DFT results

| formula | symmetry | system | measured | theory | remark | result |
|---|---|---|---|---|---|---|
| BaZrO3 | I4/mcm | - | BaZrO3 (Pm-3m): volume 14.73 Å³/atom (diffraction) | PBEsol | - | cell volume per atom 14.6 Å^3/atom |
| MgO2 | P4_2/mnm | - | - | PBE | - | electronic density of states near the Fermi level (within about 0.2 eV) 1.644 states/eV per atom; structural energy difference relative to the Pa-3 form 840.0 meV atom⁻¹ |
| CsSnIBr2 | P4/mmm | - | - | PBE | - | cell volume per atom 44.0 Å^3/atom |
| Au6CSi2 | P-62m | at 12 GPa | - | PBEsol | - | volume change -9.710 % |
| TiS2 | P-3m1 | - | - | r²SCAN+rVV10 | - | lowest zone-centre optic mode frequency (negative when imaginary) 136.6 cm⁻¹ |
| Sc2InGaO6 | P-6m2 | - | - | PBE | doubtful: it includes the strain energy of another functional's geometry | heat of formation -2.52 eV atom⁻¹ |
| NaAgH2O2 | Pma2 | - | - | PBEsol | - | lowest zone-centre optic mode frequency (negative when imaginary) 23.47 cm⁻¹; mean clamped-ion dielectric constant 4.009; direction-averaged n(0) 2.002 |
| In4TeSeS2 | P3m1 | ordered P3m1 structure with 25% unlike-atom pairs | - | PET-OMat-S+D3(BJ) (machine-learned potential) | - | relative energy taking the P3m1 atomic ordering with 12% unlike-species pairs as zero 1.616 meV atom⁻¹ |
| InVO3 | Pnma | - | - | PET-OMat-S (machine-learned potential) | - | lowest zone-centre optic mode frequency (negative when imaginary) -27.68 cm⁻¹ |
| WMo3SSe7 | - | two-dimensional crystal | - | PBE+SOC | doubtful | VBM depth below vacuum 5.30 eV |
| GeSi3 | Pmn2_1 | - | - | GW (G0W0@PBE) | - | calculated band gap 0.99 eV |
| VMoO5 | P4/n | strained +3.6% in shear between [001] and [110] | - | PBEsol | doubtful: the cells may differ in a second way, such as a distortion that only some of them made, so their differences needn't come from the stated change | total magnetic moment per atom 0.09 μB per atom |
| AlSb | F-43m | -3% uniaxial strain along [001] | unstrained AlSb (F-43m): static permittivity 11.21 (300 K, from infrared measurement) | PBEsol | - | static k value 13.3 |
| Mg3GeO4 | Cm | (010)-plane biaxial strain: -3% | - | rev-vdW-DF2 | - | cell volume per atom 10.4 Å^3/atom |
| Fe2CoAu | P4/mmm | (110)-plane biaxial strain: -3% | - | SevenNet-l3i5 (machine-learned potential) | doubtful: it relaxed to a cell whose proportions differ from the given one's by over 8% | strain energy per atom 20.58 meV atom⁻¹; average in-plane stress (tensile positive) -8.298 GPa |
| LaY | P-6m2 | at 8 gigapascals | - | LDA | without LO-TO splitting | ω_max(Γ) 140 cm⁻¹ |